According to GGA-PBE, the Ge_Al defect (site 1 of 4) in Al7PAs6 (Cm) (1/14 substitution) has a lattice constant a of 7.006 Å, a b of 28.20 Å, a length of lattice vector c of 4.061 Å, an average bond length at the dopant site (4 nearest neighbors) of 2.529 Å and a relative change in volume per atom of 0.757 %.

According to PET-OMat-S (machine-learned potential), the (010) face of molybdenum cobalt sulfide (Mo2CoS4) (C2/m) (slab thickness = 8.0 Å) has a surface formation energy of 0.83 J m-2.

At the GGA-PBEsol level, Pd2SiGe (Pmc21) shows an average DOS within approximately ±0.4 eV of the Fermi level of 0.261 states/eV per atom and an energy relative to the composition-weighted average of PdGe and PdSi in their Pnma forms of 12.12 meV/atom.

According to PET-OMat-S (machine-learned potential), lithium zinc cadmium phosphide (Li2ZnCdP2) (P-4m2) has a bulk modulus B0 of 56 GPa.

At the GGA-PBEsol level, the Va_O⁰ defect in rutile vanadium(IV) oxide (P42/mnm) (periodic cell with 24 atoms) shows an average DOS within approximately ±0.4 eV of the Fermi level of 0.570 states/eV per atom, a spin polarization near EF of 48.86 %, a total spin magnetic moment of the cell of 8.029 μ_B and a largest on-site spin moment of 0.953 μ_B.

At the r²SCAN level, the (11-20) surface of delafossite LaCuO2 (R-3m) (7.7 Å film) shows a surface formation energy of 0.81 J m-2.

According to rev-vdW-DF2, ScGeBiTe4 (R3m) has a volume per atom of 30.6 Å3/atom.

According to GGA-PBEsol, the Fe-Co compound Fe3Co (Cmmm) has a mean magnitude of the group velocity on the Fermi surface of 3.173 10⁵ m/s, a spin polarization near EF of -6.33 % and a largest on-site spin moment of 2.405 μ_B.

At the GGA-PBEsol level, the (110) face of V-Au compound VAu4 (I4/m) (slab thickness = 4.5 Å) shows a calculated band gap Eg of 0.00 eV.

At the WC level, the Zr_La defect in lanthanum metal (I4/mmm) (1/36 substitution) (remark: doubtful: it includes the strain energy of another functional's geometry) shows a substitution energy E_sub of 0.51 eV.

According to PBE+D3, Ge substituting for Ga in β-GaSe (P63/mmc) (under -0.8% of biaxial strain in the (0001) plane, 1 in 16) (remark: doubtful: the moment doesn't fit the electron count, so bands are partly filled on this k-mesh) has a total spin magnetic moment of the cell of 0.556 μ_B and a largest on-site spin moment of 0.088 μ_B.

According to PET-OMat-S (machine-learned potential), the Ti-Mo compound TiMo5 (P2/m) has a volume per atom of 15.8 Å3/atom.

According to PBE0, N substituting for O (6-fold site) in Sc2O3 (P-3m1) (16.7% N) has a calculated largest spacing between adjacent energy levels near the Fermi level of 2.482 eV, a calculated energy gap between occupied and unoccupied states of 1.382 eV, a total spin magnetic moment of the cell of 1 μ_B and a largest on-site spin moment of 0.722 μ_B. As measured, undoped Sc2O3 (cubic, Ia-3) has a band gap of 6.0 eV.

According to GGA-PBEsol, the (111) face of diamond cubic elemental silicon (H-terminated 9.5 Å slab) has an E_vac − E_CBM of 3.77 eV.

According to GGA-PBEsol, lithium hafnium oxide (Li8HfO6) (R-3) has a calculated band gap Eg of 5.42 eV.

According to GGA-PBEsol, the (0001) face of hexagonal lanthanum sesquioxide (P-3m1) (slab thickness = 18.6 Å) (remark: doubtful: it includes the strain energy of another functional's geometry) has a surface formation energy of 0.80 J m-2.

At the HSE06@PBE level, AlGa2PAs2 (Imm2) shows a calculated band gap Eg of 1.83 eV.

At the r²SCAN level, the Fe_Cu defect in θ-Ga2Cu (1/8 substitution) shows an average DOS within approximately ±0.4 eV of the Fermi level of 0.275 states/eV per atom.

According to GGA-PBEsol, the (11-20) face of AlIn4P4As (R3m) (slab thickness = 6.2 Å) has an E_vac − E_CBM of 4.73 eV.

According to GGA-PBEsol, the (010) face of CsNC (Amm2) (slab thickness = 8.6 Å) has an ionization potential (IP) of 5.67 eV.

At the GGA-PBEsol level, the Sc-Nb-Ga compound ScNbGa2 (P4/mmm) shows a ΔEf of -0.44 eV per atom.

At the GGA-PBEsol level, the Hf_V defect in Ta-V compound TaV2 (I41/amd) (25% Hf-doped, under -1.5% (001) epitaxial strain) shows a length of lattice vector c of 7.661 Å, an average bond length at the dopant site (6 nearest neighbors) of 2.570 Å and a relative change in volume per atom of 6.055 %.

At the r2SCAN+D4 level, a sheet of Tl2O (R-3m) (4 layers) shows an ionization potential (IP) of 4.90 eV.

At the PET-OMat-S (machine-learned potential) level, cubic strontium tin oxide shows a Hill-averaged shear modulus GH of 86.65 GPa, an E_Hill of 216.0 GPa, an elastic modulus C11 of 273.9 GPa, an elastic modulus C12 of 76.17 GPa, an elastic modulus C44 of 79.33 GPa and a νH of 0.247.

At the HSE level, the (100) face of zirconium(IV) selenide (P21/c) (slab thickness = 6.4 Å) shows an ionization potential (IP) of 5.38 eV. As measured, ZrSe2 (P-3m1) has an ionisation energy of 6.12 eV (single crystal, (001) face, photoemission).

According to GGA-PBEsol, a nanosheet of BiSb5Se6Te3 has an ionization potential (IP) of 5.60 eV.

According to GGA-PBE, the Ta_Sn defect (site 2 of 2) in Sn2Ti2S7Se (P3m1) (1/6 substitution) (remark: doubtful: it includes the strain energy of another functional's geometry) has a substitution energy E_sub of -2.23 eV.

At the r²SCAN level, the (110) face of Fe-Co-Ni compound FeCo2Ni3 (P4mm) (slab thickness = 5.2 Å) shows a magnetization M of 1.50 μ_B/atom.

At the rVV10 level, the Va_Te⁰ defect (site 1 of 3) in MoVSTe3 (P3m1) (periodic cell with 24 atoms) shows a mean radial displacement of the defect's first coordination shell (positive outward) of 0.420 Å and a max. displacement of host atoms of 1.210 Å.

According to PET-OMAD-S (machine-learned potential), Cd3SSeTe (Imm2) has a ΔEf of -0.50 eV per atom.

At the r²SCAN level, a nanosheet of boron nitride (Fmm2) (4-layer stack) shows an ionization potential (IP) of 5.91 eV.

According to r²SCAN, CaAs2O6 (P-31m) has a ΔEf of -1.98 eV per atom.